GW (G0W0@r²SCAN) gives PbSnSe2 [#11] a theoretical band gap of 0.71 eV.
r²SCAN+rVV10 predicts that a neutral missing Fe atom (site 2 of 3) in MnFe5Co6 [#71] (24-atom simulation cell) has a density of states within about 0.4 eV of the Fermi level of 0.422 states/eV per atom, a spin polarisation near the Fermi level of -37.20 %, a net spin moment of the cell of 52.97 μB and a largest spin moment on one atom of 3.385 μB.
PBEsol gives a neutral Ba vacancy in Ba2TaO4 [I4/mmm] (35-atom cell) a density of states within about 0.4 eV of the Fermi level of 0.263 states/eV per atom.
r²SCAN+D3(BJ)+SOC predicts that a Mo-on-Pt substitution in L1₂-ordered Pt3Ag (1 out of 24) has a density of states within about 0.4 eV of the Fermi level of 0.798 states/eV per atom.
PET-OMat-S (machine-learned potential) gives HfZrTaTeSe5 [#8] (remark: doubtful: it includes the strain energy of another functional's geometry) an energy of mixing from HfZrTaTe6 and HfZrTaSe6 in the Cm structure of 7.261 meV/atom.
PBEsol gives the (100) surface of Ca2Pd2Ga [C2/c] (9.5 Å film) a surface energy of 1.01 J/m².
HSE06 gives Ta substituting for Hf (6-fold site) in Hf10VSnSb4 [C2] (1 in 20) a density of states within about 0.4 eV of the Fermi level of 0.567 states/eV per atom.
PBEsol gives VMoIr10 [Imm2] a density of states within about 0.4 eV of the Fermi level of 0.834 states/eV per atom and an energy of mixing from MoIr5 and VIr5 in the P-62m structure of 0.066 meV/atom.
LDA gives Rb2RuCl4Br2 [#139] a density of states within about 0.2 eV of the Fermi level of 0.656 states/eV per atom, a spin polarisation near the Fermi level of -99.14 % and a largest spin moment on one atom of 1.330 μB.
PET-OMAD-S (machine-learned potential) predicts that a neutral Nb-on-Ge antisite in NbGe2 [P6422] (27-atom cell, Ge-rich) has a defect formation energy of 2.62 eV.
PET-OMat-S (machine-learned potential) predicts that TiTaGe [#139] has a volume of 17.3 Å³ per atom.
HSE06+D3(BJ) gives a neutral Ti interstitial in TiMo3Se8 [P-6m2] (36-atom cell, from the pure elements) (remark: doubtful: it includes the strain energy of another functional's geometry) a defect formation energy of -0.43 eV.
r²SCAN predicts that a neutral missing Te atom (next to 2 Ti and 1 Zr) in a sheet of Ti2ZrMoTe8 (24-atom simulation cell) (remark: not the ground state) has a height between the outermost atoms of 3.627 Å, a mean outward shift of the defect site's first shell of neighbours of 0.374 Å and a largest shift of a host atom of 0.407 Å.
HSE06 gives magnesium sulphide [#216] a volume of 22.7 Å³ per atom. Experiment gives MgS (Fm-3m) a volume of 17.61 Å³/atom (diffraction).
OFR2 gives Au substituting for Zr in AlB2-type ZrB2 [P6/mmm] (1 in 8) a density of states within about 0.4 eV of the Fermi level of 0.166 states/eV per atom.
AM05 predicts that V5RhPt4 [#123] (remark: doubtful: it includes the strain energy of another functional's geometry) has an energy of formation of -0.53 eV per atom.
HSE06 gives a neutral La-on-Cu antisite (8-fold site) in LaCu4Ga6 [#187] (33-atom simulation cell) a density of states within about 0.4 eV of the Fermi level of 0.261 states/eV per atom.
r²SCAN predicts that the (100) face of Mn4FeNi5 [#12] (11.5-Å-thick slab) has a surface energy of 2.03 J/m².
PBEsol predicts that the (11-20) face of KLiRhF6 [#149] (10.5-Å-thick slab) has a surface energy of 0.81 J/m².
r²SCAN gives a Sr-on-Nb substitution (site 1 of 3) in pentaniobium trisilicide [#69] (1 out of 20) a lattice constant a of 9.439 Å, a lattice constant b of 9.426 Å, a lattice constant c of 11.88 Å, a mean distance from the doped site to its 4 nearest neighbours of 2.709 Å and a change in volume per atom of 2.595 %.
PBEsol+DMFT predicts that a (100) film of GdVO4 (about 7 Å thick, with S for the outermost O) has a largest lasting moment of a d shell in the paramagnet of 0.000 μB and a largest instantaneous moment of a d shell of 1.542 μB.
PBEsol predicts that I substituting for Se in Fr3TeSe [P3] (1 in 6) (remark: doubtful) has a substitution energy of -0.61 eV.
TASK predicts that the (100) face of IrBiSb [#14] (18.3-Å-thick slab) (remark: doubtful) has a work function of 4.32 eV.
r²SCAN gives the (001) face of Ir8Ni3 [#12] (9.3-Å-thick slab) a work function of 4.67 eV.
LDA predicts that the (101) face of CaGe3 [#139] (12.6-Å-thick slab) (remark: doubtful: it includes the strain energy of another functional's geometry) has a surface energy of 0.83 J/m².
r²SCAN predicts that a Hf-on-Ti substitution in Zr2TiGa2 [#12] (1 out of 7) has a lattice constant a of 6.995 Å, a lattice constant b of 8.387 Å, a lattice constant c of 3.950 Å, a mean distance from the doped site to its 4 nearest neighbours of 2.631 Å and a change in volume per atom of 0.829 %.
HSE06 predicts that Rb2K2CdP2 [#166] has a lattice constant a of 5.900 Å, a lattice constant c of 26.99 Å, a density of 2.593 g/cm³, a mean distance to the nearest neighbour of 2.942 Å and a shortest distance between two atoms of 2.403 Å.
evGW@r²SCAN predicts that MgGeP2 [Fdd2] has an onset of strong absorption (10 per μm) of 2.946 eV, a reflectance at 589 nm of 27.25 %, a refractive index at 589 nm of 3.184, an extinction coefficient at 589 nm of 0.000, a refractive index at 193 nm of 1.977 and an extinction coefficient at 193 nm of 2.578.
PBEsol gives Ir substituting for Sr in SrCu2O2 [I41/amd] (10% Ir) a net spin moment of the cell of 3 μB.
PBEsol gives a Hf-on-Ti substitution in TiNb2Al2 [#127] (1 out of 6) a density of states within about 0.4 eV of the Fermi level of 0.750 states/eV per atom.
v2-sregTM predicts that the (100) face of BaPd2GaSb [#129] (9.3-Å-thick slab) has a density of states within about 0.2 eV of the Fermi level of 0.611 states/eV per atom.
SCAN gives an As-on-Sb substitution in SrBeSbH [#156] (1 out of 9) (remark: doubtful: it includes the strain energy of another functional's geometry) a substitution energy of -0.44 eV.